Simulation summary

| Crystal | Symmetry | System | Method | Remark | Result | observed |
|---|---|---|---|---|---|---|
| HfVO4 | Pmmn, #59 | 8 GPa | LDA+U | - | net spin moment 0.17 μB per atom | - |
| PtPdAuCd | P2/m | +3% biaxial strain in the (001) plane, other dimensions held | PBEsol | - | DOS within ~0.2 eV of E_F 0.531 states/eV per atom; mean Fermi velocity ⟨v_F⟩ 5.540 10⁵ m/s; strain energy 32.59 meV/atom; half-trace of the in-plane stress tensor (compression negative) 9.992 GPa | - |
| HfSiC2 | R3m, #160 | -2% biaxial strain parallel to (0001) | PBEsol | - | volume per atom 12.6 A^3/atom | - |
| TlGaTe2 | I4/mcm, #140 | -4.5% [001] uniaxial strain | GW (G0W0@PBEsol) | - | calculated band gap E_g 0.62 eV | unstrained TlGaTe2 (I4/mcm): band gap = 0.84 eV (thermal gap from electrical transport) |
| TiPt2CoSi4 | Pm, #6 | +1.5% [010] uniaxial strain | MACE-MPA-0 (machine-learned potential) | - | strain energy 0.786 meV/atom; uniaxial stress σ (positive in tension) 1.153 GPa | - |
| AgAl3 | P-6m2, #187 | - | PET-MAD-S 1.6 (machine-learned potential) | - | formation energy per atom 0.00 eV atom⁻¹ | - |
| NaLiFe2F6 | Amm2, #38 | +1% [001] uniaxial strain | PBEsol | - | volume per atom 10.7 A^3/atom | - |
| BaCdPF | P4/nmm, #129 | +1.5% biaxial strain parallel to (001) | LDA | doubtful | orientationally averaged electronic relative permittivity ε_r,∞ 7.817; n_∞ (orientational average) 2.796 | - |